We ran DFT (PBEsol) on hexagonal Pd5Cu in P-6m2, hexagonal and found that its elastic constant C33 is 310.5 GPa, its elastic constant C44 is 36.98 GPa, its Poisson's ratio (Hill average) is 0.377, its longitudinal speed of sound in a polycrystal is 4.790 km/s, its transverse speed of sound in a polycrystal is 2.131 km/s and its elastic Debye temperature is 296.0 K. We ran DFT (PBEsol) on Sc2Rh4ZnIn in R-3m and found that its elastic constant C33 is 284.1 GPa, its elastic constant C44 is 66.89 GPa, its Poisson's ratio (Hill average) is 0.312, its longitudinal speed of sound in a polycrystal is 5.386 km/s, its transverse speed of sound in a polycrystal is 2.818 km/s and its elastic Debye temperature is 378.0 K. We ran DFT (PBEsol) on tetragonal VRh8 in I4/mmm, tetragonal and found that its elastic constant C33 is 442.6 GPa, its elastic constant C44 is 210.3 GPa, its Poisson's ratio (Hill average) is 0.258, its longitudinal speed of sound in a polycrystal is 6.519 km/s, its transverse speed of sound in a polycrystal is 3.722 km/s and its elastic Debye temperature is 518.5 K. We ran r2SCAN meta-GGA on LiAg2TaSe4 in P-42m and found that its elastic constant C33 is 28.21 GPa, its elastic constant C44 is 3.94 GPa and its Poisson's ratio (Hill average) is 0.290. We ran r2SCAN meta-GGA on NbN in I41md and found that its elastic constant C33 is 646.8 GPa, its elastic constant C44 is 221.5 GPa, its Poisson's ratio (Hill average) is 0.203, its longitudinal speed of sound in a polycrystal is 8.980 km/s, its transverse speed of sound in a polycrystal is 5.479 km/s and its elastic Debye temperature is 813.4 K. Experimentally, NbN (hexagonal epsilon-NbN, P63/mmc) has a Poisson's ratio of 0.272 (ceramic, 300 K, ultrasonic interferometry), a longitudinal speed of sound of 8.77 km/s (ceramic, 300 K, ultrasonic interferometry) and a transverse speed of sound of 4.91 km/s (ceramic, 300 K, ultrasonic interferometry). Experimentally, NbN (phase not stated) has a Debye temperature of 309 K. When tetragonal NiIr7 in I4/mmm, tetragonal (lattice parameters set to NiCu7 values) is calculated with DFT (PBEsol), the elastic constant C33 is 1260 GPa, the elastic constant C44 is 513.0 GPa, the Poisson's ratio (Hill average) is 0.308, the longitudinal speed of sound in a polycrystal is 7.387 km/s, the transverse speed of sound in a polycrystal is 3.894 km/s and the elastic Debye temperature is 579.9 K. When rhombohedral Sc2V3Rh in R-3m, rhombohedral is calculated with DFT (PBEsol), the elastic constant C33 is 192.3 GPa, the elastic constant C44 is 38.81 GPa, the Poisson's ratio (Hill average) is 0.415, the longitudinal speed of sound in a polycrystal is 5.474 km/s, the transverse speed of sound in a polycrystal is 2.090 km/s and the elastic Debye temperature is 280.7 K. We ran optB88-vdW on InAlSe2 in R-3m and found that its elastic constant C33 is 86.56 GPa, its elastic constant C44 is 18.88 GPa, its Poisson's ratio (Hill average) is 0.292, its longitudinal speed of sound in a polycrystal is 3.971 km/s, its transverse speed of sound in a polycrystal is 2.151 km/s and its elastic Debye temperature is 245.1 K. When tetragonal Ca2MgAuN in P4/mmm, tetragonal is calculated with HSE06 hybrid DFT, the elastic constant C33 is 128.4 GPa, the elastic constant C44 is 26.44 GPa, the Poisson's ratio (Hill average) is 0.283, the longitudinal speed of sound in a polycrystal is 4.529 km/s, the transverse speed of sound in a polycrystal is 2.491 km/s and the elastic Debye temperature is 304.1 K. When tetragonal ordered Mg0.5Cd0.5Zn2Rh4Sn in I4/mmm, tetragonal (lattice parameters set to MgCdRh8Zn4Ge2 values) is calculated with r2SCAN meta-GGA, the elastic constant C33 is 301.1 GPa, the elastic constant C44 is 121.0 GPa, the Poisson's ratio (Hill average) is 0.320, the longitudinal speed of sound in a polycrystal is 5.697 km/s, the transverse speed of sound in a polycrystal is 2.929 km/s and the elastic Debye temperature is 406.4 K. When TiInBr6 in R-3 is calculated with HSE06 hybrid DFT, the elastic constant C33 is 45.97 GPa, the elastic constant C44 is 19.43 GPa, the Poisson's ratio (Hill average) is 0.180, the longitudinal speed of sound in a polycrystal is 2.898 km/s, the transverse speed of sound in a polycrystal is 1.810 km/s and the elastic Debye temperature is 192.3 K. We ran r2SCAN meta-GGA on tetragonal ZrPt5Ag2 in I4/mmm, tetragonal and found that its elastic constant C33 is 235.3 GPa, its elastic constant C44 is 77.87 GPa, its Poisson's ratio (Hill average) is 0.343, its longitudinal speed of sound in a polycrystal is 4.140 km/s, its transverse speed of sound in a polycrystal is 2.024 km/s and its elastic Debye temperature is 267.0 K. We ran HSE06 hybrid DFT on Fe2P-type Pt2Ge and found that its elastic constant C33 is 230.7 GPa, its elastic constant C44 is 86.43 GPa, its Poisson's ratio (Hill average) is 0.400, its longitudinal speed of sound in a polycrystal is 4.012 km/s, its transverse speed of sound in a polycrystal is 1.641 km/s and its elastic Debye temperature is 222.9 K. When hexagonal CaAl2As2 in P6_3/mmc, hexagonal is calculated with DFT (PBEsol), the elastic constant C33 is 111.8 GPa, the elastic constant C44 is 36.94 GPa, the Poisson's ratio (Hill average) is 0.233, the longitudinal speed of sound in a polycrystal is 5.723 km/s, the transverse speed of sound in a polycrystal is 3.375 km/s and the elastic Debye temperature is 392.1 K. We ran DFT (PBEsol) on Mg4IrNiIn2 in P-6m2 and found that its elastic constant C33 is 123.1 GPa, its elastic constant C44 is 25.87 GPa, its Poisson's ratio (Hill average) is 0.335, its longitudinal speed of sound in a polycrystal is 4.374 km/s, its transverse speed of sound in a polycrystal is 2.180 km/s and its elastic Debye temperature is 274.4 K. We ran HSE06 hybrid DFT on hexagonal CsAcTe2 in P6_3/mmc, hexagonal and found that its elastic constant C33 is 38.26 GPa, its elastic constant C44 is 13.26 GPa, its Poisson's ratio (Hill average) is 0.267, its longitudinal speed of sound in a polycrystal is 2.717 km/s, its transverse speed of sound in a polycrystal is 1.531 km/s and its elastic Debye temperature is 141.2 K.